{"compound": "tetragonal SrCa2F6", "space_group": "I4/mmm", "system": "under biaxial strain of +2% in the (001) plane", "method": "DFT (LDA)", "hole effective mass (harmonic mean over directions) [m0]": 1.820, "strain energy [meV per atom]": 6.094, "average in-plane stress (σ_xx + σ_yy)/2 (tensile > 0) [GPa]": 3.546}
{"compound": "Ta10Ge3Si3", "space_group": "Fmm2", "system": "-1% uniaxial strain along [100]", "method": "WC", "calculated band-gap energy [eV]": 0.00}
{"compound": "orthorhombic MgCdW2O6", "space_group": "Pmn21", "method": "DFT (PBEsol)", "volume [Å3/atom]": 10.8}
{"compound": "orthorhombic HfZr2TiN4", "space_group": "Pmm2", "method": "DFT (PBEsol)", "DOS near E_F (about ±0.2 eV) [states/eV per atom]": 0.357}
{"compound": "hcp Mg", "system": "under biaxial strain of +2% in the (0001) plane, other dimensions fixed", "method": "DFT (PBE)", "remark": "without LO-TO splitting", "highest-frequency Γ mode without LO–TO splitting [cm^-1]": 247, "lab value": "unstrained Mg (hcp, P63/mmc): highest zone-centre phonon 7.23 THz (290 K, Γ3+ mode, from force-constant fit to measured phonon data)"}
{"compound": "monoclinic Ga7AlP3As5", "space_group": "Cm", "system": "-1.5% uniaxial strain parallel to [001]", "method": "DFT (LDA)", "calculated band-gap energy [eV]": 0.64}
{"compound": "hexagonal YPt5", "space_group": "P6/mmm", "system": "using the YRh5 cell parameters", "method": "DFT (PBEsol)", "average distance from each atom to its closest neighbor [Å]": 2.650, "average Pt-site bond length (first coordination sphere) [Å]": 2.592}
{"compound": "monoclinic Ga2AsSb", "space_group": "Cm", "method": "DFT (PBEsol)", "DOS near E_F (about ±0.2 eV) [states/eV per atom]": 0.346}
{"compound": "monoclinic GaAl2P3", "space_group": "Cc", "method": "PET-OMAD-S (machine-learned potential)", "heat of formation [eV/atom]": -0.51}
{"compound": "rutile NbO2", "method": "DFT (PBE)", "heat of formation [eV/atom]": -2.55, "lab value": "formation enthalpy -797 kJ/mol (rutile type)"}
{"compound": "tetragonal BaTiO3", "system": "under biaxial strain of +2% in the (110) plane", "method": "DFT (PBEsol)", "calculated smallest valence-to-conduction band gap at the same k-point [eV]": 2.234, "lab value": "unstrained BaTiO3 (P4mm): smallest direct gap 3.05 eV (298 K, optical absorption)"}
{"compound": "trigonal MgCdSe2", "space_group": "P3m1", "method": "DFT (r2SCAN)", "remark": "without LO-TO splitting", "highest-frequency Γ mode without LO–TO splitting [cm^-1]": 275}
{"compound": "trigonal Mo2SeTe3", "space_group": "P3m1", "system": "-1% uniaxial strain parallel to [0001]", "method": "rev-vdW-DF2", "lattice constant a [Å]": 3.478, "unit-cell parameter c [Å]": 13.65, "volumetric mass density [g/cm³]": 7.586, "average distance from each atom to its closest neighbor [Å]": 2.671, "shortest Se nearest-neighbour distance [Å]": 2.568, "longest Se bond length in the first coordination shell [Å]": 2.568}
{"compound": "orthorhombic In3AlP3As", "space_group": "Amm2", "system": "under 2 GPa pressure", "method": "DFT (r2SCAN)", "DOS near E_F (about ±0.2 eV) [states/eV per atom]": 0.468}
{"compound": "monoclinic In8Se5S3", "space_group": "Pm", "method": "PBE+D3(BJ)", "lattice constant a [Å]": 6.880, "lattice parameter b [Å]": 3.975, "unit-cell parameter c [Å]": 16.62, "volumetric mass density [g/cm³]": 5.150, "average distance from each atom to its closest neighbor [Å]": 2.592, "∠(a, c) of the conventional cell [degrees]": 90.28}
{"compound": "monoclinic BeZn3Te4", "space_group": "Cm", "method": "PBE0@PBE", "calculated smallest valence-to-conduction band gap at the same k-point [eV]": 3.141}
{"compound": "W3NbSi8", "space_group": "P2/m", "method": "DFT (PBEsol)", "heat of formation [eV/atom]": -0.48}
{"compound": "hexagonal InVP2Br2", "space_group": "P-6m2", "method": "DFT (LDA)", "calculated band-gap energy [eV]": 0.00}
{"compound": "Nb2WIrO8", "space_group": "Cmm2", "method": "DFT (PBE)", "remark": "doubtful", "DOS near E_F (about ±0.4 eV) [states/eV per atom]": 0.332}
{"compound": "trigonal CuAl3", "space_group": "P-3m1", "method": "EAM (force field)", "volume [Å3/atom]": 15.7}
{"compound": "antiperovskite Fe3ZnN", "method": "revPBE", "calculated band-gap energy [eV]": 0.00}
{"compound": "SrAl6ZrO12", "space_group": "C2", "method": "DFT (r2SCAN)", "calculated band-gap energy [eV]": 3.68}
{"compound": "hexagonal Au2AgGe", "space_group": "P-6m2", "method": "DFT (PBE)", "DOS near E_F (about ±0.2 eV) [states/eV per atom]": 0.440, "Fermi velocity averaged over the Fermi surface [10⁵ m/s]": 8.354}
{"compound": "trigonal HfNb2Mo3N6", "space_group": "P3m1", "method": "LAK", "DOS near E_F (about ±0.4 eV) [states/eV per atom]": 0.469}
{"compound": "C", "system": "sheet, +1.2% biaxial strain in its plane", "method": "SevenNet-0 (machine-learned potential)", "strain energy [meV per atom]": 8.987, "mean normal membrane stress (tension positive) [N/m]": 4.451}
{"compound": "orthorhombic Ba10InAl10Pb", "space_group": "Pmm2", "method": "DFT (r2SCAN)", "volumetric mass density [g/cm³]": 4.498, "average distance from each atom to its closest neighbor [Å]": 3.186, "lattice constant a [Å]": 6.088, "lattice parameter b [Å]": 11.25, "unit-cell parameter c [Å]": 10.59, "avg. NN distance at the Pb site (5 neighbors) [Å]": 3.594}
{"compound": "trigonal K2NaCl3", "space_group": "P-3m1", "system": "under biaxial strain of +1.5% in the (0001) plane, other dimensions fixed", "method": "DFT (PBE)", "strain energy [meV per atom]": 0.476, "average in-plane stress (σ_xx + σ_yy)/2 (tensile > 0) [GPa]": 0.586}
{"compound": "tetragonal Fe6CoPdNi2", "space_group": "P4mm", "system": "+3% uniaxial strain parallel to [100]", "method": "DFT (PBEsol)", "unit-cell parameter c [Å]": 15.84, "volumetric mass density [g/cm³]": 8.908, "average distance from each atom to its closest neighbor [Å]": 2.457, "shortest Co nearest-neighbour distance [Å]": 2.406, "longest Co bond length in the first coordination shell [Å]": 2.719, "mean transverse strain ε_trans [%]": -1.054}
{"compound": "monoclinic LiAsSe2", "space_group": "C2/m", "method": "DFT (PBEsol)", "min. optical phonon freq. at Γ (imag. as negative) [cm^-1]": 66.27}
{"compound": "rock-salt TiN", "system": "under biaxial strain of +2% in the (001) plane", "method": "DFT (PBE)", "volume [Å3/atom]": 9.9, "lab value": "unstrained TiN (Fm-3m): volume 9.51 Å³/atom (diffraction)"}
{"compound": "monoclinic Mg3MnO4", "space_group": "C2/m", "system": "+0.75% uniaxial strain parallel to [001]", "method": "rigid-ion Morse (force field)", "strain energy [meV per atom]": 0.401, "uniaxial stress (tension positive) [GPa]": 1.733}
{"compound": "Cu2ClI", "space_group": "P3m1", "method": "PET-MAD-S 1.6 (machine-learned potential)", "bulk modulus B [GPa]": 49}